Relaxed structures from a DFT study of Sn on Se's site in Sb2Se3 (Pnma)

They can include metastable forms and reference structures, such as a clean host or a free molecule. Learned potentials proposed many of the starting structures, and made any amorphous part.

A periodic cell (Sb24Se35Sn, charge +2), relaxed in r2SCAN+rVV10:
60
Lattice="0 0 -11.609 0 -11.9659 0 -12.0115 0 0" pbc="T T T"
Sb -4.211 -8.848 -11.326
Sb -4.256 -0.96 -11.199
Sb -4.23 -4.921 -11.043
Se -10.492 -5.079 -10.919
Se -10.461 -1.034 -10.875
Se -10.386 -9.139 -10.84
Se -6.587 -8.863 -10.223
Sb -11.996 -11.046 -10.07
Se -6.619 -0.893 -10.062
Se -6.658 -4.983 -10.046
Sb -11.673 -7.093 -9.593
Sb -11.731 -3.053 -9.622
Se -3.347 -10.918 -9.471
Se -3.417 -6.933 -9.359
Se -3.511 -2.872 -9.23
Sb -5.614 -10.694 -8.244
Se -9.503 -7.052 -8.002
Se -9.527 -3.05 -8.038
Sb -5.582 -6.861 -7.775
Sb -5.784 -2.891 -7.834
Se -8.921 -11.041 -7.51
Se -0.667 -5.034 -7.277
Se -0.601 -1.012 -7.273
Se -0.556 -9.052 -7.197
Se -4.381 -8.857 -6.519
Se -4.508 -4.853 -6.397
Se -4.989 -0.626 -6.387
Sb -10.266 -5.027 -6.313
Sb -10.253 -8.91 -6.05
Sb -10.298 -1.147 -6.146
Sn -7.295 -11.294 -5.415
Sb -1.733 -11.009 -5.385
Sb -1.757 -7.019 -5.359
Sb -1.784 -3.055 -5.353
Se -7.522 -6.984 -5.245
Se -7.606 -3.137 -5.127
Se -11.397 -11.037 -4.222
Se -11.398 -6.982 -4.226
Se -11.44 -3.071 -4.237
Sb -6.179 -8.923 -4.065
Sb -6.297 -5.059 -3.916
Se -2.462 -9.025 -3.528
Se -2.522 -5.024 -3.529
Sb -6.543 -1.327 -3.516
Se -2.564 -1.043 -3.542
Se -8.423 -8.991 -2.396
Se -8.52 -4.975 -2.257
Sb -0.245 -8.917 -2.097
Sb -0.354 -1.119 -2.107
Se -8.685 -1.036 -2.096
Sb -0.375 -4.995 -1.913
Se -5.32 -10.958 -1.53
Se -5.285 -6.869 -1.48
Se -5.421 -3.02 -1.41
Se -1.499 -10.967 -0.715
Sb -7.739 -6.982 -0.599
Se -1.498 -7.028 -0.599
Se -1.557 -3.005 -0.566
Sb -7.703 -10.876 -0.477
Sb -7.795 -3.109 -0.337

A periodic cell (Sb24Se35Sn, charge +2), relaxed in r2SCAN+rVV10 with forces of up to 0.11 eV/Å left:
60
Lattice="0 0 -11.609 0 -11.9659 0 -12.0115 0 0" pbc="T T T"
Sb -4.19 -1.039 -11.262
Se -10.412 -8.986 -11.068
Sb -4.156 -8.94 -11.145
Sb -4.088 -4.903 -11.125
Se -10.424 -5.032 -11.032
Se -10.427 -1.035 -11.047
Se -6.656 -5.091 -10.277
Se -6.6 -8.974 -10.187
Se -6.591 -1.024 -10.188
Sb -11.599 -10.988 -9.739
Sb -11.638 -7.014 -9.717
Sb -11.655 -3.009 -9.731
Se -3.424 -10.981 -9.401
Se -3.48 -6.986 -9.315
Se -3.493 -3.006 -9.349
Se -9.473 -10.963 -8.082
Se -9.504 -6.998 -8.054
Se -9.516 -2.99 -8.091
Sb -5.639 -10.961 -8.015
Sb -5.684 -7.005 -7.71
Sb -5.742 -2.99 -7.686
Se -0.737 -0.948 -7.383
Se -0.71 -8.976 -7.336
Se -0.642 -4.969 -7.328
Se -4.542 -9.045 -6.473
Se -4.455 -4.957 -6.454
Se -4.52 -0.982 -6.503
Sb -10.359 -1.04 -6.38
Sb -10.33 -8.975 -6.309
Sb -10.285 -5.004 -6.265
Sb -1.878 -10.9 -5.469
Sb -1.755 -6.911 -5.443
Sb -1.768 -2.959 -5.412
Se -7.5 -2.927 -5.236
Se -7.386 -6.997 -5.137
Sn -8.487 -11.147 -4.408
Se -11.516 -10.943 -4.357
Se -11.399 -6.973 -4.364
Se -11.396 -2.955 -4.363
Sb -6.302 -4.907 -3.906
Sb -6.155 -0.979 -3.879
Se -2.568 -8.919 -3.612
Sb -6.064 -8.794 -3.561
Se -2.504 -4.954 -3.592
Se -2.552 -0.977 -3.604
Se -8.456 -9.12 -2.441
Se -8.452 -1.021 -2.351
Se -8.481 -4.987 -2.287
Sb -0.377 -0.943 -2.098
Sb -0.393 -8.938 -2.047
Sb -0.34 -4.95 -2.047
Se -5.288 -7.001 -1.647
Se -5.288 -10.987 -1.516
Se -5.244 -3.059 -1.447
Se -1.524 -10.922 -0.657
Se -1.504 -2.962 -0.654
Se -1.524 -6.916 -0.645
Sb -7.656 -6.918 -0.477
Sb -7.66 -11.042 -0.419
Sb -7.62 -3.139 -0.404

A periodic cell (Sb24Se35Sn, charge +2), relaxed in r2SCAN+rVV10 with forces of up to 0.11 eV/Å left:
60
Lattice="0 0 -11.609 0 -11.9659 0 -12.0115 0 0" pbc="T T T"
Sb -4.189 -8.8 -11.13
Se -10.449 -5.015 -11.052
Se -10.418 -1.04 -11.08
Se -10.435 -8.995 -11.037
Sb -4.184 -4.998 -10.816
Sb -4.169 -1.048 -10.832
Se -6.637 -8.972 -10.217
Se -6.743 -4.92 -10.063
Se -6.653 -0.996 -10.045
Sb -11.621 -11.013 -9.723
Sb -11.637 -7.007 -9.695
Sb -11.629 -3 -9.709
Se -3.481 -11 -9.167
Se -3.512 -6.998 -9.193
Se -3.586 -2.918 -8.972
Sb -5.863 -10.803 -8.164
Se -9.477 -10.973 -8.091
Se -9.522 -6.977 -8.064
Se -9.473 -3.004 -8.072
Sb -5.839 -6.968 -7.565
Sb -6.021 -2.934 -7.536
Se -0.684 -8.978 -7.355
Se -0.691 -0.986 -7.414
Se -0.64 -4.971 -7.318
Se -4.601 -8.974 -6.47
Se -4.538 -4.997 -6.407
Sb -10.318 -8.96 -6.3
Sb -10.321 -0.992 -6.323
Sb -10.27 -4.961 -6.246
Se -5.474 -0.592 -6.12
Sb -1.77 -10.937 -5.464
Sb -1.735 -3.013 -5.468
Sb -1.741 -6.96 -5.397
Se -7.572 -7.165 -5.204
Sn -7.845 -11.251 -5.042
Se -7.415 -3.201 -4.981
Se -11.415 -10.99 -4.39
Se -11.396 -2.975 -4.363
Se -11.371 -6.984 -4.341
Sb -6.158 -9.086 -3.88
Sb -6.246 -5.233 -3.946
Se -2.506 -8.979 -3.619
Se -2.511 -4.959 -3.611
Se -2.549 -0.996 -3.621
Sb -5.709 -1.315 -3.177
Se -8.29 -0.762 -2.681
Se -8.407 -8.946 -2.299
Se -8.435 -5.091 -2.255
Sb -0.354 -8.958 -2.025
Sb -0.366 -4.939 -2.04
Sb -0.425 -0.97 -1.959
Se -5.216 -11.033 -1.538
Se -5.25 -3.194 -1.375
Se -5.199 -6.891 -1.265
Se -1.52 -6.95 -0.663
Sb -7.665 -10.967 -0.593
Se -1.553 -10.918 -0.616
Se -1.572 -2.971 -0.605
Sb -7.714 -7.037 -0.478
Sb -7.669 -3.252 -0.377

A periodic cell (Sb48Se71Sn, charge +4), relaxed in r2SCAN+rVV10:
120
Lattice="0 11.9659 11.609 0 11.9659 -11.609 -12.0115 0 11.609" pbc="T T T"
Se -0.459 11.025 -7.253
Se -0.454 14.904 -7.251
Sb -1.71 9.028 -5.393
Sb -1.643 12.974 -5.375
Sb -6.33 10.937 -3.886
Se -2.523 7.04 -3.59
Se -2.478 10.964 -3.579
Se -2.482 14.966 -3.582
Sb -0.395 3.08 -2.186
Sb -0.306 10.943 -2.008
Sb -0.31 14.979 -2.015
Sb -0.391 18.956 -1.96
Sb -0.392 6.963 -1.948
Se -5.378 8.918 -1.573
Se -5.348 12.938 -1.61
Se -1.472 12.961 -0.711
Se -1.547 4.966 -0.64
Sb -7.815 8.935 -0.645
Se -1.547 8.977 -0.605
Sb -7.772 12.939 -0.584
Se -1.551 16.949 -0.614
Se -1.538 20.968 -0.638
Sb -4.217 10.912 0.208
Sb -4.22 15.003 0.202
Sb -4.207 7.074 0.637
Sb -4.22 18.817 0.627
Se -10.394 11.054 0.733
Se -6.608 10.924 1.318
Se -6.613 14.968 1.3
Se -6.687 6.96 1.458
Sb -12.003 12.976 1.483
Se -3.309 12.944 1.954
Se -3.459 4.997 2.331
Se -3.584 9.055 2.307
Se -3.599 16.84 2.296
Se -3.471 20.876 2.324
Sb -5.688 12.959 2.974
Se -9.449 8.943 3.599
Se -9.444 16.979 3.611
Sb -5.706 4.983 3.858
Sb -5.707 20.921 3.875
Sb -5.843 9.009 3.957
Sb -5.86 16.898 3.996
Se -8.59 12.98 4.182
Se -0.631 6.998 4.29
Se -0.702 10.965 4.259
Se -0.703 14.959 4.259
Se -0.633 18.93 4.282
Se -4.782 11.184 5.06
Se -4.763 14.721 5.052
Se -4.47 2.975 5.166
Se -4.507 7.02 5.163
Se -4.501 18.879 5.164
Se -4.462 22.913 5.166
Sb -10.235 6.921 5.27
Sb -10.239 19.007 5.293
Sb -10.197 10.819 5.585
Sb -10.184 15.1 5.576
Sn -6.759 12.965 6.093
Sb -1.794 12.959 6.114
Sb -1.705 4.951 6.215
Sb -1.79 8.921 6.217
Sb -1.78 17.025 6.21
Se -7.549 0.958 6.372
Se -7.562 4.936 6.361
Se -7.556 20.929 6.371
Se -7.469 8.968 6.519
Se -7.459 16.9 6.517
Se -11.443 4.958 7.318
Se -11.344 8.912 7.299
Se -11.347 17.02 7.31
Se -11.307 12.96 7.386
Sb -6.328 2.957 7.705
Sb -6.338 6.873 7.718
Sb -6.341 18.991 7.741
Se -2.531 6.932 8.02
Se -2.593 10.978 8.003
Se -2.598 14.949 7.994
Sb -6.228 10.713 8.294
Sb -6.213 15.143 8.328
Se -8.569 2.951 9.216
Se -8.563 22.911 9.233
Se -8.556 6.967 9.29
Se -8.554 18.903 9.306
Sb -0.385 10.878 9.438
Se -8.552 10.996 9.374
Se -8.543 14.912 9.399
Se -5.386 4.983 10.016
Se -5.413 8.898 10.099
Se -5.403 16.987 10.122
Se -5.393 12.943 10.17
Sb -7.827 4.956 10.943
Se -1.576 12.966 10.897
Sb -7.781 8.831 11.286
Sb -7.789 12.918 11.265
Sb -7.776 17.012 11.303
Se -10.476 6.949 12.236
Sb -4.229 10.931 12.196
Se -10.474 10.959 12.212
Se -10.48 14.962 12.204
Sb -4.233 14.956 12.204
Se -10.485 18.979 12.231
Se -10.39 2.919 12.333
Se -6.706 6.949 13.041
Se -6.675 10.91 13.112
Se -6.674 14.964 13.132
Sb -11.691 8.964 13.542
Sb -11.69 12.966 13.517
Sb -11.701 16.97 13.531
Sb -11.609 4.939 13.635
Sb -11.621 21.002 13.629
Se -3.513 12.939 13.933
Se -9.501 9.009 15.111
Se -9.527 12.963 15.124
Se -9.504 16.915 15.097
Sb -5.751 12.951 15.538
Sb -10.323 10.996 16.903
Sb -10.326 14.939 16.907
Se -11.463 12.972 18.846
Se -11.446 9.004 18.93

A periodic cell (Sb48Se71Sn, charge +4), relaxed in r2SCAN+rVV10:
120
Lattice="0 11.9659 11.609 0 11.9659 -11.609 -12.0115 0 11.609" pbc="T T T"
Se -0.655 10.975 -7.378
Se -0.581 14.976 -7.329
Sb -1.74 8.961 -5.378
Sb -1.732 12.956 -5.337
Sb -6.377 10.988 -3.84
Se -2.507 10.962 -3.577
Se -2.509 7.029 -3.536
Se -2.509 14.919 -3.528
Se -8.556 11.011 -2.276
Sb -0.379 2.997 -2.045
Sb -0.321 6.99 -1.955
Sb -0.33 10.956 -2
Sb -0.32 14.937 -1.95
Sb -0.347 18.954 -2.024
Se -5.38 8.969 -1.517
Se -5.359 12.987 -1.478
Se -5.308 16.977 -1.486
Se -1.507 5.002 -0.635
Se -1.527 8.984 -0.626
Se -1.524 12.938 -0.633
Se -1.507 16.947 -0.635
Se -1.545 20.913 -0.569
Sb -7.81 8.969 -0.537
Sb -7.766 12.987 -0.432
Sb -4.282 10.975 0.344
Sb -4.253 14.967 0.362
Sb -4.222 7.054 0.465
Se -10.51 10.962 0.656
Sb -4.128 18.862 0.664
Se -6.689 6.874 1.316
Se -6.638 10.948 1.467
Se -6.613 14.962 1.477
Sb -11.627 13.064 2.062
Se -3.512 8.928 2.211
Se -3.469 12.939 2.184
Se -3.477 16.916 2.342
Se -3.463 5.049 2.364
Se -3.439 20.92 2.445
Se -3.458 1.053 2.462
Se -9.487 8.976 3.53
Sb -5.693 12.969 3.532
Se -9.413 12.958 3.565
Se -9.469 17.032 3.595
Sb -5.73 8.931 3.806
Sb -5.712 4.977 3.927
Sb -5.708 16.941 3.922
Sb -5.743 20.96 3.91
Se -0.66 18.924 4.238
Se -0.694 10.973 4.269
Se -0.693 14.967 4.325
Se -0.659 6.983 4.355
Se -4.63 10.936 5.071
Se -4.573 14.885 5.125
Se -4.479 3.021 5.222
Se -4.464 6.975 5.172
Se -4.501 18.957 5.221
Se -4.52 22.975 5.208
Sb -10.295 6.955 5.325
Sb -10.319 10.96 5.297
Sb -10.238 15.023 5.36
Sb -10.274 19.018 5.42
Sb -1.745 8.853 6.099
Sb -1.775 13.104 6.054
Sb -1.743 4.934 6.31
Se -7.591 8.745 6.269
Sb -1.788 17.006 6.296
Se -7.564 1.036 6.439
Se -7.532 4.989 6.448
Se -7.584 20.999 6.41
Se -7.511 16.985 6.475
Sn -7.466 11.346 6.808
Se -11.348 8.981 7.229
Se -11.398 4.997 7.303
Se -11.346 12.947 7.274
Se -11.351 16.941 7.316
Sb -6.341 3.016 7.827
Sb -6.285 6.954 7.751
Sb -6.356 19.028 7.773
Se -2.526 6.943 8.035
Se -2.565 14.988 8.025
Sb -6.309 15.16 7.992
Se -2.491 10.995 8.099
Sb -5.013 11.001 8.519
Se -8.579 14.795 9.224
Se -8.534 10.938 9.287
Se -8.56 18.959 9.322
Se -8.521 3.018 9.361
Se -8.456 7.005 9.351
Se -5.403 16.85 9.879
Sb -0.208 10.982 10.045
Se -5.208 8.942 10.111
Se -5.238 13.008 10.174
Sb -7.78 12.899 11.038
Sb -7.713 5.025 11.142
Sb -7.675 8.97 11.14
Se -1.532 13.015 11.077
Sb -7.728 16.963 11.167
Se -10.421 3.03 12.244
Se -10.413 7.027 12.196
Se -10.437 10.962 12.222
Se -10.425 14.906 12.173
Se -10.457 18.911 12.236
Sb -4.107 15.02 12.339
Sb -4.135 10.981 12.392
Se -6.616 14.959 13.018
Se -6.61 7.036 13.054
Se -6.609 10.976 13.159
Sb -11.579 5.022 13.548
Sb -11.613 16.918 13.524
Sb -11.64 8.991 13.57
Sb -11.636 12.944 13.552
Sb -11.701 20.861 13.668
Se -9.507 8.989 15.185
Se -9.511 12.964 15.183
Se -9.5 16.876 15.171
Sb -5.786 12.998 15.586
Sb -10.334 10.985 16.976
Sb -10.303 14.923 17
Se -11.452 9.013 18.897
Se -11.492 12.942 18.869

A periodic cell (Sb48Se71Sn, charge +4), relaxed in r2SCAN+rVV10:
120
Lattice="0 11.9659 11.609 0 11.9659 -11.609 -12.0115 0 11.609" pbc="T T T"
Se -0.665 10.964 -7.395
Se -0.578 14.973 -7.354
Sb -1.742 8.938 -5.38
Sb -1.743 12.963 -5.336
Sb -6.373 10.962 -3.849
Se -2.522 10.959 -3.581
Se -2.52 7.012 -3.537
Se -2.519 14.924 -3.536
Se -8.54 10.973 -2.268
Sb -0.361 2.982 -2.015
Sb -0.322 6.984 -1.98
Sb -0.335 10.953 -2.025
Sb -0.327 14.935 -1.972
Sb -0.332 18.948 -1.996
Se -5.361 8.936 -1.529
Se -5.352 12.948 -1.476
Se -5.319 16.947 -1.494
Se -1.504 4.995 -0.641
Se -1.524 8.975 -0.642
Se -1.519 12.938 -0.642
Se -1.508 16.94 -0.636
Se -1.533 20.908 -0.571
Sb -7.788 8.925 -0.538
Sb -7.756 12.947 -0.426
Sb -4.268 10.932 0.349
Sb -4.249 14.933 0.354
Sb -4.203 7.021 0.464
Se -10.489 10.943 0.679
Sb -4.122 18.839 0.658
Se -6.674 6.833 1.316
Se -6.627 10.913 1.467
Se -6.61 14.939 1.473
Sb -11.622 13.06 2.094
Se -3.501 8.892 2.209
Se -3.465 12.912 2.174
Se -3.471 16.894 2.327
Se -3.459 1.018 2.446
Se -3.458 5.015 2.353
Se -3.439 20.896 2.43
Se -9.484 8.962 3.545
Sb -5.675 12.922 3.549
Se -9.403 12.941 3.57
Se -9.464 17.026 3.585
Sb -5.729 8.908 3.812
Sb -5.71 4.948 3.915
Sb -5.695 16.918 3.904
Sb -5.739 20.933 3.896
Se -0.652 18.919 4.239
Se -0.656 6.985 4.347
Se -0.695 10.966 4.288
Se -0.687 14.949 4.331
Se -4.587 10.905 5.059
Se -4.558 14.862 5.118
Se -4.476 2.986 5.208
Se -4.465 6.943 5.169
Se -4.495 18.932 5.21
Se -4.512 22.946 5.198
Sb -10.289 6.935 5.331
Sb -10.336 10.961 5.305
Sb -10.238 15.045 5.348
Sb -10.279 19.029 5.425
Sb -1.744 8.877 6.1
Sb -1.773 13.069 6.067
Sb -1.752 4.971 6.31
Se -7.566 8.717 6.254
Sb -1.795 16.963 6.312
Se -7.56 1.003 6.426
Se -7.525 4.947 6.446
Se -7.579 20.964 6.404
Se -7.502 16.959 6.466
Sn -7.525 11.308 6.834
Se -11.357 8.978 7.236
Se -11.402 4.985 7.309
Se -11.356 12.939 7.267
Se -11.352 16.927 7.3
Sb -6.337 2.974 7.825
Sb -6.292 6.912 7.77
Sb -6.343 18.999 7.768
Se -2.517 6.941 8.046
Se -2.554 14.969 8.044
Sb -6.306 15.136 7.982
Se -2.486 10.98 8.104
Sb -5.016 10.959 8.486
Se -8.574 14.765 9.22
Se -8.464 6.97 9.349
Se -8.565 10.894 9.291
Se -8.548 18.936 9.314
Se -8.518 2.975 9.367
Se -5.386 16.816 9.872
Se -5.207 8.907 10.103
Sb -0.138 10.969 10.09
Se -5.235 12.963 10.155
Sb -7.774 12.863 11.027
Sb -7.719 4.975 11.147
Sb -7.671 8.923 11.147
Se -1.519 12.985 11.081
Sb -7.71 16.927 11.158
Se -10.427 3.025 12.237
Se -10.404 7.029 12.192
Se -10.431 10.961 12.221
Se -10.415 14.897 12.171
Se -10.448 18.895 12.231
Sb -4.1 14.989 12.321
Sb -4.133 10.956 12.368
Se -6.607 14.92 13.002
Se -6.607 7.003 13.058
Se -6.601 10.941 13.144
Sb -11.577 5.017 13.545
Sb -11.633 12.943 13.539
Sb -11.601 16.905 13.523
Sb -11.636 8.985 13.554
Sb -11.696 20.84 13.695
Se -9.511 8.986 15.183
Se -9.513 12.958 15.181
Se -9.496 16.874 15.179
Sb -5.786 12.97 15.574
Sb -10.32 10.982 16.972
Sb -10.307 14.904 17.011
Se -11.447 8.998 18.892
Se -11.485 12.931 18.872

A periodic cell (Sb24Se35Sn, charge +1, atomic moments summing to 0.6 μB), relaxed in r2SCAN+rVV10:
60
Lattice="0 0 -11.609 0 -11.9659 0 -12.0115 0 0" pbc="T T T"
Sb -4.208 -8.924 -11.299
Sb -4.251 -1.02 -11.188
Sb -4.245 -4.977 -11.082
Se -10.431 -9.001 -10.986
Se -10.483 -5.025 -10.969
Se -10.499 -1.051 -10.948
Se -6.578 -8.932 -10.175
Se -6.673 -5.017 -10.077
Se -6.63 -0.968 -10.067
Sb -11.642 -10.995 -9.63
Sb -11.659 -7.025 -9.642
Sb -11.715 -3.024 -9.623
Se -3.347 -10.963 -9.459
Se -3.43 -6.961 -9.359
Se -3.509 -2.933 -9.245
Sb -5.588 -10.74 -8.155
Se -9.474 -10.973 -8.025
Se -9.514 -6.986 -8.035
Se -9.538 -3.009 -8.042
Sb -5.604 -6.898 -7.784
Sb -5.753 -2.925 -7.811
Se -0.64 -8.977 -7.256
Se -0.684 -4.986 -7.276
Se -0.663 -0.982 -7.339
Se -4.383 -8.903 -6.548
Se -4.505 -4.909 -6.395
Se -4.854 -0.739 -6.366
Sb -10.309 -1.02 -6.26
Sb -10.281 -8.93 -6.22
Sb -10.313 -4.985 -6.235
Sn -7.25 -11.348 -5.539
Sb -1.758 -6.97 -5.364
Sb -1.797 -2.997 -5.357
Sb -1.761 -10.949 -5.334
Se -7.507 -7.072 -5.225
Se -7.603 -3.174 -5.124
Se -11.395 -10.987 -4.273
Se -11.385 -6.979 -4.303
Se -11.424 -2.983 -4.324
Sb -6.195 -9.028 -3.978
Sb -6.316 -5.119 -3.907
Sb -6.532 -1.323 -3.566
Se -2.492 -8.97 -3.536
Se -2.513 -4.969 -3.547
Se -2.571 -0.991 -3.536
Se -8.424 -9.045 -2.387
Se -8.516 -5.026 -2.251
Se -8.666 -1.042 -2.128
Sb -0.303 -8.941 -1.985
Sb -0.352 -4.936 -1.961
Sb -0.4 -0.974 -1.999
Se -5.328 -10.999 -1.488
Se -5.28 -6.935 -1.467
Se -5.391 -3.042 -1.415
Se -1.51 -10.913 -0.621
Sb -7.733 -7.012 -0.572
Se -1.522 -6.944 -0.63
Se -1.571 -2.966 -0.599
Sb -7.722 -10.923 -0.458
Sb -7.775 -3.096 -0.334

A periodic cell (Sb24Se35Sn, charge +4), relaxed in HSE06:
60
Lattice="0 0 -11.609 0 -11.9659 0 -12.0115 0 0" pbc="T T T"
Sb -4.191 -9.015 -11.2
Sb -4.193 -0.973 -11.196
Se -10.434 -8.964 -11.026
Se -10.397 -5.007 -10.992
Sb -4.045 -5.002 -10.966
Se -10.425 -1.037 -11.033
Se -6.655 -5.023 -10.356
Se -6.595 -8.95 -10.202
Se -6.585 -1.066 -10.187
Sb -11.558 -10.981 -9.697
Sb -11.624 -6.989 -9.703
Sb -11.61 -2.999 -9.719
Se -3.462 -10.979 -9.427
Se -3.513 -6.982 -9.32
Se -3.499 -3.035 -9.321
Se -9.432 -10.963 -8.101
Se -9.489 -6.954 -8.053
Se -9.473 -3 -8.067
Sb -5.62 -10.973 -7.959
Sb -5.672 -6.994 -7.624
Sb -5.668 -2.966 -7.648
Se -0.654 -8.983 -7.335
Se -0.617 -4.956 -7.283
Se -0.65 -0.931 -7.324
Se -4.491 -9.039 -6.496
Sb -10.265 -1.093 -6.462
Se -4.511 -0.93 -6.491
Sb -10.283 -8.856 -6.435
Se -4.438 -4.976 -6.418
Sb -10.335 -4.981 -6.14
Sb -1.74 -10.922 -5.442
Sb -1.723 -6.909 -5.4
Sb -1.72 -2.971 -5.396
Se -7.423 -7.054 -5.155
Se -7.417 -3.018 -5.154
Se -11.365 -6.98 -4.379
Se -11.369 -2.955 -4.368
Sn -8.854 -11.003 -4.316
Se -11.504 -10.933 -4.049
Sb -6.305 -5.032 -3.9
Se -2.503 -8.93 -3.617
Se -2.471 -4.956 -3.604
Se -2.507 -0.972 -3.614
Sb -6.216 -8.795 -3.519
Sb -6.224 -1.27 -3.518
Se -8.543 -9.081 -2.326
Se -8.478 -5.027 -2.296
Se -8.548 -0.94 -2.332
Sb -0.42 -8.892 -1.967
Sb -0.371 -4.937 -2.013
Sb -0.419 -0.977 -1.985
Se -5.39 -7.083 -1.686
Se -5.388 -2.955 -1.675
Se -5.33 -10.995 -1.415
Se -1.515 -10.91 -0.62
Se -1.539 -6.86 -0.59
Se -1.533 -3.006 -0.6
Sb -7.715 -6.906 -0.456
Sb -7.709 -3.165 -0.45
Sb -7.653 -10.997 -0.25

A periodic cell (Sb24Se35Sn, charge +3, net moment 1 μB), relaxed in HSE06 with forces of up to 0.15 eV/Å left:
60
Lattice="0 0 -11.609 0 -11.9659 0 -12.0115 0 0" pbc="T T T"
Sb -4.195 -9.003 -11.164
Sb -4.214 -1.016 -11.215
Se -10.423 -8.983 -11.025
Se -10.395 -5.021 -10.987
Sb -4.076 -4.967 -11.023
Se -10.427 -1.028 -11.017
Se -6.662 -5.054 -10.32
Se -6.611 -8.971 -10.194
Se -6.597 -1.046 -10.173
Sb -11.559 -10.984 -9.689
Sb -11.604 -7.007 -9.692
Sb -11.597 -3.001 -9.701
Se -3.461 -10.988 -9.426
Se -3.538 -6.972 -9.335
Se -3.522 -3.027 -9.34
Se -9.462 -10.967 -8.058
Sb -5.606 -10.978 -7.953
Se -9.506 -6.984 -8.021
Se -9.491 -2.994 -8.043
Sb -5.692 -6.988 -7.621
Sb -5.703 -2.981 -7.634
Se -0.676 -8.983 -7.318
Se -0.62 -4.964 -7.289
Se -0.675 -0.944 -7.324
Se -4.491 -9.027 -6.51
Se -4.498 -0.961 -6.503
Sb -10.315 -8.913 -6.351
Se -4.437 -4.966 -6.432
Sb -10.308 -1.073 -6.394
Sb -10.322 -4.994 -6.172
Sb -1.801 -10.915 -5.432
Sb -1.734 -6.906 -5.419
Sb -1.733 -2.963 -5.405
Se -7.434 -2.976 -5.167
Se -7.39 -7.021 -5.126
Se -11.392 -6.976 -4.368
Se -11.387 -2.961 -4.365
Sn -8.635 -11.076 -4.297
Se -11.491 -10.934 -4.223
Sb -6.295 -4.969 -3.873
Se -2.543 -8.915 -3.615
Se -2.477 -4.955 -3.6
Sb -6.245 -1.118 -3.622
Se -2.535 -0.986 -3.609
Sb -6.155 -8.787 -3.499
Se -8.497 -9.092 -2.354
Se -8.47 -5.012 -2.282
Se -8.533 -0.984 -2.316
Sb -0.437 -8.925 -2.017
Sb -0.377 -4.944 -2.014
Sb -0.425 -0.953 -2.037
Se -5.364 -7.049 -1.657
Se -5.35 -2.972 -1.597
Se -5.326 -10.993 -1.443
Se -1.53 -10.921 -0.637
Se -1.529 -6.891 -0.613
Se -1.511 -2.98 -0.62
Sb -7.699 -6.899 -0.445
Sb -7.655 -3.163 -0.425
Sb -7.643 -11.009 -0.27

A periodic cell (Sb24Se35Sn, charge +2), relaxed in HSE06:
60
Lattice="0 0 -11.609 0 -11.9659 0 -12.0115 0 0" pbc="T T T"
Sb -4.325 -1.097 -11.329
Sb -4.263 -9.134 -11.247
Sb -4.187 -5.082 -11.112
Se -10.442 -4.941 -10.951
Se -10.427 -8.906 -10.943
Se -10.516 -0.954 -10.934
Se -6.638 -5.124 -10.285
Se -6.632 -1.091 -10.166
Se -6.601 -9.017 -10.147
Sb -11.581 -6.918 -9.611
Se -3.49 -11.039 -9.464
Sb -11.562 -10.862 -9.513
Se -3.484 -3.125 -9.465
Sb -11.632 -2.977 -9.526
Se -3.477 -7.056 -9.403
Se -9.42 -10.898 -7.976
Sb -5.648 -10.9 -8.041
Se -9.483 -6.891 -7.992
Se -9.491 -2.908 -8.022
Sb -5.626 -3.109 -7.883
Sb -5.583 -7.026 -7.804
Se -0.58 -8.867 -7.273
Se -0.588 -0.9 -7.302
Se -0.579 -4.88 -7.247
Se -4.347 -1.08 -6.732
Se -4.524 -9.062 -6.495
Se -4.463 -5.013 -6.447
Sb -10.262 -8.851 -6.19
Sb -10.228 -4.891 -6.211
Sb -10.27 -0.914 -6.215
Sb -1.691 -10.77 -5.394
Sb -1.693 -6.814 -5.32
Se -7.408 -3.005 -5.269
Sb -1.626 -2.862 -5.34
Se -7.496 -7.043 -5.16
Se -11.363 -10.886 -4.32
Se -11.334 -6.887 -4.31
Se -11.295 -2.888 -4.285
Sn -7.307 -0.344 -4.309
Sb -4.909 -1.945 -4.214
Sb -6.374 -5.035 -3.873
Sb -6.397 -8.851 -3.579
Se -2.468 -8.858 -3.571
Se -2.432 -4.871 -3.553
Se -2.391 -0.822 -3.578
Se -8.618 -9.099 -2.266
Se -8.541 -5.022 -2.292
Se -8.646 -1.015 -2.156
Sb -0.35 -8.863 -1.969
Sb -0.308 -4.87 -1.969
Se -5.474 -7.158 -1.716
Sb -0.223 -0.883 -1.708
Se -5.419 -11.054 -1.474
Se -5.394 -3.068 -1.501
Se -1.498 -10.826 -0.564
Se -1.477 -6.861 -0.635
Se -1.517 -2.892 -0.617
Sb -7.824 -6.995 -0.527
Sb -7.778 -3.067 -0.484
Sb -7.775 -11.063 -0.381
